Calculated properties

Calculations on NbP₂ (#12) (-0.5% (001) biaxial strain) with DFT-HSE06 yield a computed band gap of 0.00 eV.

With mTASK, we obtain for ordered Ga₀.₇₅Al₀.₂₅P₀.₅As₀.₅ (#160) (+2% (11-20) biaxial strain) a computed band gap of 1.98 eV.

Calculations on MgCa₃Te₄ (#221) with DFT (LDA) yield a computed band gap of 0.17 eV.

With DFT-HSE06, we obtain for CuPt₅Ag₂ (#139) a computed band gap of 0.00 eV.

With DFT-HSE06, we obtain for HfScB4 (P6/mmm) (1 + 1 superlattice) a computed band gap of 0.00 eV.

Calculations on Al₂AuTi₃ (#123) (in the Ti₃CuAl₂ lattice) with DFT-HSE06 yield a computed band gap of 0.00 eV.

With TASK, we obtain for NbYO₄ (#13) a computed band gap of 4.45 eV. In experiments on NbYO4 (C2/c), the band gap is 4.1 eV (powder, absorption edge and luminescence excitation).

Calculations on ZrLi₃NaSe₄ (#215) with LDA+SOC yield a computed band gap of 2.65 eV.

With DFT-HSE06, we obtain for LaAcCs₂Se₄ (#10) a computed band gap of 3.06 eV.

With DD-PBE0, we obtain for In₂Si₂O₇ (#12) (remark: doubtful: the step to a band edge, which was taken from another method's bands, may not hold here) a computed band gap of 6.19 eV.

Calculations on Al₂InP₃ (#119) ([001] axis strained by +3%, remaining dimensions unchanged) with DFT-HSE06 yield a computed band gap of 2.21 eV.

With DD-PBE0+SOC, we obtain for ordered Si₀.₅Ge₀.₅O₂ (#1) (under an applied pressure of 2 GPa) a computed band gap of 8.66 eV.